DFT results

At the LAK level, Rh₃TaLi₄O₈ (R-3m, no. 166) shows a DOS within ~0.4 eV of E_F of 0.201 states/eV per atom, a spin polarization near the Fermi level of 99.91 % and a max. atomic spin moment m_s of 0.565 Bohr magnetons.
At the DFT-HSE06 level, ZrVS4 (P-3m1) shows a calculated bandgap energy of 0.00 eV.
At the PET-OMAD-S (machine-learned potential) level, AlInSc₂N₄ (P4/mmm, no. 123) shows a cell volume per atom of 11.0 A^3/atom.
In the lab, unstrained BaRuO3 (3C cubic perovskite, Pm-3m) shows a saturation moment per atom of 0.16 μB. At the DFT-HSE06 level, cubic barium ruthenate (+2% uniaxial strain along [111]) (remark: doubtful) shows a net spin moment of 0.40 μ_B/atom.
According to DFT-HSE06, ordered Si₀.₅Ge₀.₅ (P3m1, no. 156) (-1% uniaxial strain along [0001]) has a calculated lowest direct bandgap of 1.480 eV.
At the DFT (LDA) level, chalcopyrite cadmium germanium arsenide (+0.75% biaxial strain in the (001) plane) shows a cell volume per atom of 24.5 A^3/atom.
At the DFT (LDA) level, InY₂N₃ (P-3m1, no. 164) (remark: without LO-TO splitting) shows a highest-frequency Γ mode without LO–TO splitting of 571 1/cm.
At the DFT-PBEsol level, NiNb (P4/nmm, no. 129) (at 7.5 GPa) shows a DOS within ~0.2 eV of E_F of 0.730 states/eV per atom and a Fermi velocity averaged over the Fermi surface of 3.647 10⁵ m/s.
At the r2SCAN+D3(BJ)-ATM level, Hf₂LaKO₆ (P4/mmm, no. 123) (at 6 GPa) (remark: without LO-TO splitting) shows a highest-frequency Γ mode without LO–TO splitting of 827 1/cm.
At the r2SCAN+D3(BJ) level, AlGaB₂N₄ (Cm, no. 8) (-1% biaxial strain in the (100) plane) shows a hole conductivity effective mass (directional harmonic mean) of 0.743 m0, a strain-induced change in total energy of 3.336 meV/atom and a mean in-plane stress (negative in compression) of -6.357 GPa.
According to DFT-PBE, GaPb (I-4m2, no. 119) has a formation energy per atom of 0.15 eV/atom.
At the DFT-PBEsol level, AgNi (R-3m, no. 166) (+0.5% uniaxial strain along [0001]) shows a lowest zone-centre optic mode frequency (negative when imaginary) of 111.4 1/cm.
According to DFT-PBEsol, WLi₈O₆ (R-3, no. 148) (remark: doubtful) has a DOS within ~0.4 eV of E_F of 0.446 states/eV per atom.
At the DFT-r2SCAN level, ordered Mg₀.₅Zn₀.₅O (R-3m, no. 166) shows a lowest zone-centre optic mode frequency (negative when imaginary) of 112.9 1/cm, a direction-averaged optical dielectric constant of 3.760, a long-wavelength index of refraction (isotropic average) of 1.939 and a birefringence Δn (n_e − n_o) of -0.030.
At the DFT-PBE level, MoW₃Ta₂N₆ (Amm2, no. 38) (+1.5% uniaxial strain along [010]) shows a DOS within ~0.4 eV of E_F of 0.462 states/eV per atom, a strain-induced change in total energy of 3.836 meV/atom and an axial stress under uniaxial loading (tensile positive) of 7.814 GPa.
According to PET-MAD-S 1.6 (machine-learned potential), Mg3P2 (P-3m1) (remark: without LO-TO splitting) has a highest-frequency Γ mode without LO–TO splitting of 346 1/cm.